Task: estimate the r²SCAN result for Y_{Ta} in cubic tantalum carbide (1 out of 16) (remark: doubtful).
Answer: substitution energy 0.72 eV

Q: What does r²SCAN give for neutral V_{Ga} (9-fold site) in triclinic Rh2Ga5 in P-1, #2 (supercell of 28 atoms)?
A: The density of states within about 0.4 eV of the Fermi level is 0.271 states/eV per atom.

Task: estimate the HSE result for tetragonal SrAu5Ga in I-4m2, #119.
Answer: theoretical band gap 0.00 eV

Q: What does HSE give for Hg substituting for Ga (4-fold site) in Sr2ZnGa3Al4 in P-4m2 (1 in 12)?
A: The density of states within about 0.4 eV of the Fermi level is 0.211 states/eV per atom.

Task: estimate the PBEsol+SOC result for hexagonal HoH3O3.
Answer: net magnetic moment 0.55 μB per atom
When it is measured, the net moment is 1.09 μB/atom (along c, by magnetisation measurements, on a single crystal).

Q: What does r²SCAN give for neutral V_{B} in orthorhombic GaAl2BAs4 in Pmm2, #25 (64-atom supercell, referenced to the pure elements)?
A: The formation energy is 1.83 eV.

Task: estimate the HSE result for a (10-10) thin film of Zr6Ga2Al (thickness t ≈ 13 Å (ordered-cell indices), In substitution at the outermost Ga sites).
Answer: work function 3.94 eV

Q: What does r²SCAN+D3(BJ)-ATM give for neutral Ga_{Sn} in monoclinic In6GaSn2 in C2/m, #12 (27-atom supercell, referenced to the pure elements)?
A: The formation energy is 0.06 eV.

Task: estimate the GGA-PBEsol result for the (10-11) face of rhombohedral Pd2AgSn4 in R-3m, #166 (film thickness 3.7 Å).
Answer: surface energy 0.76 J/m²

Task: estimate the rVV10 result for monoclinic Pt3S4Te2 in C2/m, #12.
Answer: density of states within about 0.4 eV of the Fermi level 0.277 states/eV per atom

Q: What does r²SCAN give for Li4Si2TeSe4S in Cm?
A: The formation energy is -0.96 eV per atom.

Task: estimate the r²SCAN+SOC result for tetragonal Zr2AuAg in P4/mmm, #123.
Answer: density of states within about 0.4 eV of the Fermi level 1.022 states/eV per atom